Calculated properties

- matlockite-type CaFCl, -1.5% isotropic strain within the (001) plane: optB88-vdW volume per atom 16.9 Å^3/atom [expt.: unstrained CaFCl (P4/nmm): volume = 17.23 Å³/atom (diffraction)]
- rock-salt ScS (Fm-3m), +3% biaxial strain in the (111) plane, other dimensions held: PET-MAD-S 1.6 (machine-learned potential) E_strain 21.87 meV per atom, mean in-plane stress (negative in compression) 6.171 GPa
- wurtzite AlP (P63mc): DFT-PBEsol C44 35.93 GPa, max. Γ phonon freq. (computed cell) 433.2 cm^-1, Poisson's ratio from the Hill-averaged bulk and shear moduli 0.283, polycrystalline longitudinal sound velocity 7.870 km/s, transverse wave speed cT in a polycrystalline solid 4.328 km/s, Debye temperature from elastic constants 525.1 K [expt.: AlP (F-43m): Debye temperature = 687 K (300 K)]
- c-boron nitride: DFT-PBEsol volume per atom 5.9 Å^3/atom [expt.: volume = 5.91 Å³/atom (diffraction)]